Calculated properties

Crystal	Space group	Case	Method	Remark	Result	measured
α-SnS	Pnma	-	PET-OMat-S (machine-learned potential)	-	mean atomic volume 25.7 Å3/atom	volume 24.19 Å³/atom (diffraction)
magnesium dicarbide	I4/mmm, No. 139	B_C, substitution level 1/16	DFT (PBE)	-	total magnetic moment per cell 1 μB; maximum spin magnetic moment on a single atom 0.320 μB	-
Ga4PAs2Sb	Pm	under -2.4% of biaxial strain in the (001) plane (on the ordered crystal's own axes)	DFT (PBE)	-	computed gap between the highest occupied and lowest unoccupied levels 0.016 eV	-
cubic double perovskite Ba₂NaOsO₆	-	Hᵢ⁰, 30 atoms per supercell	DFT (r2SCAN)	doubtful	DOS near E_F (about ±0.4 eV) 0.337 states/eV per atom; spin polarisation near the Fermi level 89.90 %	-
Zr2AlN	P63/mmc	(10-10) surface, 11.3 Å film	DFT (PBE)	-	DOS near E_F (about ±0.2 eV) 0.663 states/eV per atom	-
alpha-sodium metaaluminate	R3̄m, No. 166	(112̄0) slab, 8.6 Å thick	DFT (PBEsol)	-	conduction band minimum below the vacuum level 1.93 eV	-
Mo1 Te4 Ti1	C2/m, No. 12	isolated sheet, 1 ML	DFT (r2SCAN)	-	DOS near E_F (about ±0.2 eV) 0.488 states/eV per atom	-
Cu3 In2 O6 Sc1	C2/m, No. 12	(0 1 0) slab, 9.8 Å thick	PET-MAD-S 1.6 (machine-learned potential)	-	specific surface energy 1.06 J m-2	-
hcp palladium	P6₃/mmc, No. 194	(0001) slab, 9.3 Å thick	MEAM (force field)	-	specific surface energy 1.38 J m-2	Pd (fcc, Fm-3m): mean surface energy 2.1 J/m²
Ge2 N4 Sn1	R3m, No. 160	-	DFT-LDA	-	formation energy from the elements -0.25 eV per atom	-
Al5 In1 Y2	I4/mmm, No. 139	-	DFT (r2SCAN)	-	B_0 77 GPa	-
Ge2 O6 Sn1	C2, No. 5	-	DFT (r2SCAN)	-	B_0 32 GPa	-
Al1 Ga1 N2	-	(112̄0)-oriented film, thickness ≈ 8 Å	HSE06@PBE	-	computed lowest direct band-gap energy E_dir 3.284 eV	-
Al5 Cu1 W2	Cmmm, No. 65	biaxially strained by +1.6% in the (110) plane	DFT (r2SCAN)	-	DOS near E_F (about ±0.4 eV) 0.128 states/eV per atom	-
tetragonal Ba-122	I4/mmm, No. 139	-	DFT (PBE)	doubtful	unit-cell edge length a 3.968 Å; length of lattice vector c 12.64 Å	a = 3.96, c = 12.99 Å (tetragonal, 298 K)
NbRh	P4/mmm	(110) surface, 10.0 Å film	DFT (r2SCAN)	-	average nearest-neighbor distance ⟨d_NN⟩ 2.732 Å; geometric slab thickness excluding atomic radii 7.910 Å; shortest interatomic distance 2.702 Å	-
α-quartz silicon dioxide	-	(0001) slab, 9.1 Å thick	vdW-DF-cx	doubtful: it includes the strain energy of another functional's geometry	specific surface energy 2.47 J m-2	SiO2 (quartz, P3121): mean surface energy 0.78 J/m² (powder)
Ga8 S4 Se1 Te3	-	isolated sheet	DFT (PBE)	doubtful: the cell and its end members may not have kept one structure	alloy formation energy referenced to the corresponding Ga₂SeS and Ga₂TeS sheets 0.331 meV per atom	-
Ga5As4Sb	Cm	(010) surface, 4.1 Å film	DFT (PBEsol)	-	conduction band minimum below the vacuum level 3.77 eV	-
C3 Nb1 Ta2	I4/mmm, No. 139	(0 0 1) slab, 20.0 Å thick	DFT (PBEsol)	-	specific surface energy 1.63 J m-2	-
Ce3 O8 Zr1	Pm3̄m, No. 221	-	MACE-MPA-0 (machine-learned potential)	-	Voigt–Reuss–Hill shear modulus 64.40 GPa; Young's modulus (Voigt–Reuss–Hill average) 173.4 GPa; highest Gamma-point phonon wavenumber of the calculated cell 577.8 cm⁻¹; ν (Hill average) 0.347; longitudinal wave velocity of the polycrystalline aggregate 6.351 km/s; transverse elastic wave velocity in the polycrystal 3.077 km/s	-
Sc2Sb2SeTe5	Cm	sheet, 1 layer	PBE+D3(BJ)	-	computed band gap 0.23 eV	-
Al3 Ga2	Immm, No. 71	(0 1 0) slab, 6.2 Å thick	DFT (PBEsol)	-	WF 4.49 eV	-
Sb4 Se3 Te3	Pm, No. 6	isolated sheet, 1 ML	DFT (r2SCAN)	doubtful	conduction band minimum below the vacuum level 4.57 eV	-